Simulation summary

Pt3Sb2 in Ibam
functional: r²SCAN
bulk modulus: 149 GPa

Ta3Re3O in Fd-3m
functional: r²SCAN
bulk modulus: 294 GPa

YNi3B2 in P6/mmm
functional: r²SCAN
bulk modulus: 202 GPa

Li6MgO4 in Fd-3m
functional: r²SCAN
bulk modulus: 85 GPa

KNbN2 in C2/c
functional: r2SCAN+rVV10
bulk modulus: 38 GPa

TiNbS in P4/nmm
functional: r²SCAN
bulk modulus: 64 GPa

NaGdCd10O8S4 in P1
functional: r²SCAN
bulk modulus: 76 GPa

Lu2NiSb2 in P-4m2
functional: r²SCAN
bulk modulus: 84 GPa

Fe3AlB4 in Pmmm
functional: r²SCAN
bulk modulus: 194 GPa

Ca2GeS3 in P-3m1
functional: r2SCAN+rVV10
bulk modulus: 66 GPa

MgAgAs-type TiPtGe
functional: r2SCAN+rVV10
bulk modulus: 172 GPa

alpha-Pt12Si5
functional: r²SCAN
bulk modulus: 219 GPa

Sc4AsSe3 in I4/mmm
functional: r2SCAN+rVV10
bulk modulus: 91 GPa

TlZr2S4 in P21/m
functional: r²SCAN
bulk modulus: 40 GPa

YAuTe2 in P3m1
functional: r²SCAN
bulk modulus: 57 GPa

Ti2Ni7 in C2/m
functional: r²SCAN
bulk modulus: 211 GPa

WN in P63/mmc
functional: r²SCAN
bulk modulus: 407 GPa
experimental value: WN (P-6m2): bulk modulus = 383 GPa

Tl8Al4Si2Te3Se11 in P1
functional: r2SCAN+rVV10
bulk modulus: 27 GPa

CoNi2Cu4 in I4/mmm
functional: r²SCAN
bulk modulus: 183 GPa

LiZnSb in F-43m
functional: r²SCAN
bulk modulus: 51 GPa

HfRuIrIn in F-43m
functional: GGA-PBEsol
bulk modulus: 218 GPa

Ba3ScRuAsO4 in P4/nmm
functional: r2SCAN+rVV10
bulk modulus: 93 GPa

RbLi5Nb6O12 in P-3
functional: r²SCAN
bulk modulus: 105 GPa

Cr2W2O9 in R-3c
functional: r2SCAN+U
bulk modulus: 204 GPa

CsYTe2 in P63/mmc
functional: r2SCAN+rVV10
bulk modulus: 31 GPa

YAuS2 in R-3m
functional: r²SCAN
bulk modulus: 61 GPa

Li3Ba4CuAs4 in P63/mmc
functional: r²SCAN
bulk modulus: 42 GPa

Cu2MgSiTe4 in Pc
functional: r2SCAN+rVV10
bulk modulus: 54 GPa

CrSnF7 in Imma
functional: r²SCAN
bulk modulus: 32 GPa

CaAl2SiO6 in C2
functional: r²SCAN
bulk modulus: 150 GPa

Ga2GeS in I-42d
functional: r²SCAN
bulk modulus: 65 GPa

MgHgSn2As4 in I-4
functional: r2SCAN+rVV10
bulk modulus: 56 GPa